Task: estimate the PET-OMAD-S (machine-learned potential) result for CaCd2Sb2 [#164] (at 6 GPa).
Answer: average volume per atom 25.0 Å3/atom
In experiments on CaCd2Sb2 (P-3m1) at ambient pressure, the volume is 28.44 Å³/atom (diffraction).